Simulation summary

Ag2CO3 (P21/m) was studied in vdW-DF-C09, where its average volume per atom equals 12.0 Å³/atom. In experiments on Ag2CO3 (P21/m), the volume is 12.57 Å³/atom (diffraction).

Within GFN1-xTB (tight binding), GaAs (gallium(III) arsenide) (P6₃/mmc, No. 194) (remark: doubtful: it relaxed to a cell whose proportions differ from the given one's by over 8%) is found to have an average volume per atom of 31.1 Å³/atom. As measured, GaAs (F-43m) has a volume of 22.59 Å³/atom (diffraction).

Within DFT-PBEsol, Au₂LiSb₂ (I4/mmm, No. 139) is found to have an E_form of -0.06 eV/atom.

Within PBE+D3, alpha-stannous oxide (P4/nmm, No. 129) (-2.25% equibiaxial strain in (001)) is found to have a near-Fermi-level density of states (DOS, window half-width ≈ 0.2 eV) of 0.038 states/eV per atom, a total energy per atom referenced to zero strain of 9.613 meV per atom and a direction-averaged in-plane stress σ_ip (positive for tension) of -3.771 GPa.